First-principles data

With DFT (PBEsol), we obtain for ordered In0.25Ga0.25Sc0.5N [P3m1, trigonal] (P3m1 atomic arrangement with 10% mixed pairs) a volume of 14 Å³/atom.
With rigid-ion Morse (force field), we obtain for Ruddlesden-Popper Sr2ZrO4 [I4/mmm] (-3% biaxial strain in the (001) plane) a volume of 15 Å³/atom.
With DFT (PBEsol), we obtain for Ga4Te [P-421c] a volume of 21 Å³/atom.
With PET-OMat-S (machine-learned potential), we obtain for Na6VWO8 [P2, monoclinic] a volume of 12 Å³/atom.
With PET-OMat-S (machine-learned potential), we obtain for rock-salt CsCl [Fm-3m, cubic] (external pressure of 6 GPa) a volume of 34 Å³/atom. Measurements on CsCl (Fm-3m) at ambient pressure find a volume of 43.24 Å³/atom (diffraction).
With DFT-LDA, we obtain for InAuO [P4/mmm, tetragonal] a volume of 17 Å³/atom.
With PET-OMat-S (machine-learned potential), we obtain for In2PSb [P3m1] (P3m1 order with 25% unlike pairs) a volume of 31 Å³/atom.
With WC, we obtain for PbSrTi2O6 [P4mm, tetragonal] (ε_[110] = +3%, uniaxial) a volume of 12 Å³/atom.
With DFT (PBEsol), we obtain for ordered ZnSe0.4Te0.6 [I-4m2, tetragonal] a volume of 26 Å³/atom.
Calculations on ordered Cd0.5Zn0.5Te [P-3m1, trigonal] with r²SCAN+rVV10 yield a volume of 31 Å³/atom.
Calculations on Sc2Ge2Te5 [P-3m1, trigonal] with DFT-LDA yield a volume of 27 Å³/atom.
With PET-MAD-S 1.6 (machine-learned potential), we obtain for HfTiNbN3 [P3m1, trigonal] a volume of 11 Å³/atom.
Calculations on 10H-ZnS (initial space group P63mc) with r2SCAN meta-GGA yield a volume of 20 Å³/atom. In the lab, it shows a volume of 19.76 Å³/atom (10-layer polytype, diffraction).
Calculations on LiRh3 [Imm2, orthorhombic] (under biaxial strain of -0.8% in the (100) plane) with PET-MAD-S 1.6 (machine-learned potential) yield a volume of 13 Å³/atom.
With PET-OMAD-S (machine-learned potential), we obtain for ordered In0.5Al0.5As [P3m1, trigonal] (ε_[0001] = +1.2%, uniaxial) a volume of 26 Å³/atom.
With PBE+D3(BJ), we obtain for NbSn3S7Se [P3m1, trigonal] a volume of 21 Å³/atom.
With optB88-vdW, we obtain for NaCl-type HfC a volume of 13 Å³/atom.
Calculations on CdAl [Fd-3m] with DFT (PBEsol) yield a volume of 20 Å³/atom.
With DFT (PBE), we obtain for Ru2PtAgAl2 [P4mm, tetragonal] a volume of 15 Å³/atom.
With DFT (PBE), we obtain for A15 V3Ga [Pm-3n] (no spin) a volume of 14 Å³/atom.
Calculations on HfW3Si8 [Cmmm, orthorhombic] with PET-OMAD-S (machine-learned potential) yield a volume of 14 Å³/atom.
With rev-vdW-DF2, we obtain for CdCuO2 [P4/mmm, tetragonal] a volume of 12 Å³/atom.
Calculations on SiO2 [C2, monoclinic] with non-SCC DFTB (tight binding) yield a volume of 16 Å³/atom. In experiments on SiO2 (P3221), the volume is 12.54 Å³/atom (diffraction).
Calculations on HfSn3S8 [R-3m] (+0.5% biaxial strain in the (0001) plane) with PET-OMAD-S (machine-learned potential) yield a volume of 23 Å³/atom.
With DFT (PBEsol), we obtain for La2OSe2 [Pnma, orthorhombic] a volume of 24 Å³/atom.
Calculations on t-ZrO2 with DFT-LDA yield a volume of 11 Å³/atom. When it is measured, the volume is 11.13 Å³/atom (diffraction).
With r2SCAN meta-GGA, we obtain for Pb2ZrGeO6 [Amm2] a volume of 14 Å³/atom.
Calculations on ordered In0.2Ga0.8As0.4Sb0.6 [I-4m2, tetragonal] (under biaxial strain of +0.8% in the (001) plane) with PET-OMAD-S+D3(BJ) (machine-learned potential) yield a volume of 26 Å³/atom.
With r2SCAN meta-GGA, we obtain for BaSr2Sn3O6 [C2, monoclinic] a volume of 18 Å³/atom.
With PBE+D3(BJ), we obtain for AlB3P4 [Imm2, orthorhombic] a volume of 17 Å³/atom.
Calculations on SnIn [C2/m] with MACE-MPA-0 (machine-learned potential) yield a volume of 27 Å³/atom.
With Tersoff (force field), we obtain for GeSi4 [R3m] (-1.5% biaxial strain in the (0001) plane) a volume of 20 Å³/atom.